Simulation summary

Calculations on ordered AlAs$_{0.75}$P$_{0.25}$ (P$\bar{4}$3m) with PBEsol yield a volume of 22.2 Å³/atom.
With rSCAN, we obtain for Li2PtGa (F-43m) a density of states within about 0.2 eV of the Fermi level of 0.323 states/eV per atom and a mean Fermi velocity of 9.091 10⁵ m/s.
Calculations on hafnium(IV) selenide (P2$_{1}$/c) (-2% (100) biaxial strain) with PBE (remark: without LO-TO splitting) yield a highest zone-center phonon frequency of 244 cm-1.
Calculations on ordered Sn$_{0.75}$Si$_{0.25}$O$_{2}$ (Pmm2) with rigid-ion Morse (force field) yield a highest zone-centre vibration of the computed cell of 929.0 cm⁻¹ and an energy relative to the Immm order of 6.946 meV/atom.
Experimentally, unstrained RbAu (Pm-3m) has a volume of 34.41 Å³/atom (293 K, diffraction). Calculations on rubidium auride (Pm$\bar{3}$m) (+2.25% (001) biaxial strain) with PET-OMat-S (machine-learned potential) yield a volume of 38.1 Å³/atom.
With PET-OMAD-S (machine-learned potential), we obtain for WTaC$_{2}$ (P4/mmm) (+1.5% (001) biaxial strain) a volume of 10.8 Å³/atom.
Calculations on ordered PbS$_{0.25}$Se$_{0.25}$Te$_{0.5}$ (P3m1) with PBE yield a hole mass (harmonic mean over directions) of 0.666 m_e.
Calculations on Fe$_{2}$In$_{2}$CSe (P4mm) (+1.6% biaxial strain parallel to (001), zero out-of-plane strain) with LDA yield a density of states within about 0.2 eV of the Fermi level of 0.527 states/eV per atom.
Calculations on WMo5 (P4/mmm) (-2.4% uniaxial strain along [001]) with r²SCAN yield a density of states within about 0.2 eV of the Fermi level of 0.499 states/eV per atom.
With MACE-MPA-0 (machine-learned potential), we obtain for ordered Mg$_{0.5}$Zn$_{0.5}$SiO$_{3}$ (R3) a formation energy of -2.57 eV/atom.
Calculations on In2Al2P3Sb (Amm2) (Ima2 order) with PET-MAD-S 1.6+D3(BJ) (machine-learned potential) yield a bulk modulus of 66 GPa.
Calculations on In2Al2N3As (Cm) (-1.2% uniaxial strain along [010]) with PET-OMAD-S (machine-learned potential) yield an energy relative to the unstrained cell of 0.684 meV/atom and a uniaxial stress, positive in tension of -1.272 GPa.